First-principles data

Within PBE, Hf<sub>2</sub>Ta<sub>2</sub>Mo<sub>5</sub>Cr<sub>3</sub> (space group P6<sub>3</sub>/mmc) is found to have a mean atomic volume of 16 A^3/atom.

Within PET-OMat-S (machine-learned potential), Na<sub>6</sub>CS (space group P-6m2) is found to have a mean atomic volume of 22 A^3/atom.

Experimentally, GeO2 (P3121) has a volume of 13.53 Å³/atom (diffraction). α-quartz GeO<sub>2</sub> (space group P3<sub>1</sub>21) was studied in PBE, where its mean atomic volume equals 14 A^3/atom.

PdNiSi<sub>4</sub> (space group R-3m) (at 2.5 GPa) was studied in PET-MAD-S 1.6 (machine-learned potential), where its mean atomic volume equals 14 A^3/atom.